Calculated properties

Task: estimate the SCAN+rVV10 result for Mn2O3 (manganese oxide) [R-3] ((0001) biaxial strain, ε = -3%).
Answer: largest spin moment on one atom 4.643 μB
Experiment gives unstrained Mn2O3 (Pbca) an ordered moment of 4.2 μB (for Mn, 2 K, neutron powder diffraction).

Q: What does HSE06 give for Fe2InSe2 (iron indium selenide) [I4/mmm]?
A: The largest spin moment on one atom is 3.163 μB.